At the GGA-PBEsol level, AlAg4 in C2/m shows a lattice parameter along the a axis of 8.982 angstrom, a b-axis lattice constant of 4.041 angstrom and a unit-cell edge length c of 6.352 angstrom. According to r²SCAN, Al2Mg3GeO8 in Cm has a lattice parameter along the a axis of 16.79 angstrom, a b-axis lattice constant of 3.052 angstrom and a unit-cell edge length c of 5.667 angstrom. At the r²SCAN level, Ag2GeS3 in Cm shows a lattice parameter along the a axis of 7.041 angstrom, a b-axis lattice constant of 11.82 angstrom and a unit-cell edge length c of 6.450 angstrom. According to r²SCAN, CuCo2Sc4 in R-3m has a lattice parameter along the a axis of 4.433 angstrom, a unit-cell edge length c of 21.28 angstrom, a theoretical density of 4.969 g/cm^3, a mean nearest-neighbor separation of 2.665 angstrom and a minimum distance between any two atoms of 2.649 angstrom. At the r2SCAN+D3(BJ) level, Ta2WVS8 in Pmm2 shows a lattice parameter along the a axis of 3.260 angstrom, a b-axis lattice constant of 12.22 angstrom, a unit-cell edge length c of 5.640 angstrom, a theoretical density of 6.306 g/cm^3, a mean nearest-neighbor separation of 2.412 angstrom and a mean separation ⟨d⟩ between tantalum and its 6 closest neighbors of 2.445 angstrom. At the r²SCAN level, Ir substituting for Pt (6-fold site) in LaPt4Ni in P-31m (1 in 24) shows a lattice parameter along the a axis of 5.386 angstrom, a unit-cell edge length c of 8.451 angstrom, an average distance from the dopant site to its 6 nearest neighbors of 2.689 angstrom and a volume change per atom of -0.190 %. According to r2SCAN+D3(BJ), TaCl3Br in Immm has a lattice parameter along the a axis of 6.860 angstrom, a b-axis lattice constant of 8.134 angstrom and a unit-cell edge length c of 9.339 angstrom. According to r²SCAN, Sc substituting for Y (next to 3 As and 3 Te) in Y3AsTe2 in P-3m1 (1 in 12) has a lattice parameter along the a axis of 4.232 angstrom, a unit-cell edge length c of 10.62 angstrom, an average distance from the dopant site to its 6 nearest neighbors of 2.943 angstrom and a volume change per atom of -1.103 %. According to r²SCAN, Nb5AsTe2 in Cm (close pair) has a lattice parameter along the a axis of 9.789 angstrom, a b-axis lattice constant of 10.77 angstrom, a unit-cell edge length c of 7.745 angstrom and a closest separation of the As atom pair of 2.462 angstrom. At the r²SCAN level, oxygen at the nitrogen position (ON) in Hf4BN2 in Cmcm (1 out of 12) shows a lattice parameter along the a axis of 3.272 angstrom, a b-axis lattice constant of 10.56 angstrom, a unit-cell edge length c of 11.02 angstrom, an average distance from the dopant site to its 6 nearest neighbors of 2.290 angstrom and a volume change per atom of -0.019 %. At the r²SCAN level, Sn2CoY6 in P31m shows a lattice parameter along the a axis of 8.185 angstrom and a unit-cell edge length c of 4.221 angstrom. At the GGA-PBEsol level, an iron substitutional (FeAg) (site 1 of 2) in 4H hexagonal Ag (1 out of 36) (remark: doubtful: the k-mesh, or the interpolation on it, may be too coarse) shows a lattice parameter along the a axis of 2.849 angstrom and a unit-cell edge length c of 9.416 angstrom. According to r2SCAN+D3(BJ), ordered Hf0.5Zr0.5VSe4 in C2/m has a lattice parameter along the a axis of 13.70 angstrom, a b-axis lattice constant of 3.596 angstrom, a unit-cell edge length c of 12.48 angstrom, a theoretical density of 6.075 g/cm^3, a mean nearest-neighbor separation of 2.563 angstrom and an angle β between the conventional lattice vectors a and c of 116.9 degrees. According to r²SCAN, W substituting for Ti (next to 8 Al and 4 Ti) in Ti3AgAl4 in P2/m (16.7% W) has a lattice parameter along the a axis of 4.917 angstrom, a b-axis lattice constant of 2.818 angstrom, a unit-cell edge length c of 9.381 angstrom, an average distance from the dopant site to its 12 nearest neighbors of 2.807 angstrom and a volume change per atom of -1.110 %. According to r²SCAN, platinum at the palladium position (PtPd) (site 2 of 3) in Pd5Nb in C2/m (with 5% platinum) has a lattice parameter along the a axis of 4.825 angstrom, a b-axis lattice constant of 8.367 angstrom, a unit-cell edge length c of 4.788 angstrom, an average distance from the dopant site to its 12 nearest neighbors of 2.782 angstrom and a volume change per atom of 0.155 %. At the GGA-PBEsol level, iodine at the selenium position (ISe) (site 3 of 5) in ordered PbSn2S0.5Se2.5 in P1 (1 out of 10) shows a lattice parameter along the a axis of 4.262 angstrom, a b-axis lattice constant of 7.413 angstrom, a unit-cell edge length c of 11.21 angstrom, an average distance from the dopant site to its 6 nearest neighbors of 3.226 angstrom and a volume change per atom of 2.939 %. At the r²SCAN level, molybdenum at the yttrium position (MoY) (site 2 of 2) in YSi3 in I4/mmm (with 6.25% molybdenum) shows a lattice parameter along the a axis of 7.180 angstrom, a unit-cell edge length c of 10.88 angstrom and a volume change per atom of -0.757 %. According to r²SCAN, Zn2PBr in I-42d has a lattice parameter along the a axis of 5.705 angstrom and a unit-cell edge length c of 11.52 angstrom. According to r²SCAN, Cu substituting for Ni in MnPd6Ni in P4/mmm (1 in 4) has a lattice parameter along the a axis of 3.862 angstrom, a unit-cell edge length c of 7.756 angstrom, an average distance from the dopant site to its 12 nearest neighbors of 2.726 angstrom and a volume change per atom of 0.148 %. According to r²SCAN, indium at the nickel position (InNi) in NiBaO2 in Cmcm (1 out of 8) has a lattice parameter along the a axis of 5.807 angstrom, a b-axis lattice constant of 9.303 angstrom, a unit-cell edge length c of 4.779 angstrom, an average distance from the dopant site to its 4 nearest neighbors of 2.123 angstrom and a volume change per atom of 2.901 %. At the r²SCAN level, MoNbTi6C4 in R3m shows a lattice parameter along the a axis of 6.079 angstrom and a unit-cell edge length c of 14.78 angstrom. According to HSE, sulfur at the oxygen position (SO) (site 4 of 11) in Ca5Ge3O11 in P-1 (1 out of 22) has a lattice parameter along the a axis of 7.020 angstrom, a b-axis lattice constant of 6.945 angstrom, a unit-cell edge length c of 11.42 angstrom, an average distance from the dopant site to its nearest neighbor of 2.134 angstrom and a volume change per atom of 2.691 %. At the HSE level, BaH2O7Cl2 in C2/c shows a lattice parameter along the a axis of 12.71 angstrom, a b-axis lattice constant of 8.004 angstrom, a unit-cell edge length c of 8.943 angstrom and an angle β between the conventional lattice vectors a and c of 131.8 degrees. Measurements on it find b = 7.832 Å (single crystal, cell given with a single-crystal neutron refinement, on the paper's own axes). According to r²SCAN, lead at the aluminum position (PbAl) (next to 1 Au and 3 Ge) in Al4AuCaGe2 in R-3m (1 out of 16) has a lattice parameter along the a axis of 4.212 angstrom, a unit-cell edge length c of 32.32 angstrom, an average distance from the dopant site to its 4 nearest neighbors of 2.775 angstrom and a volume change per atom of 2.123 %.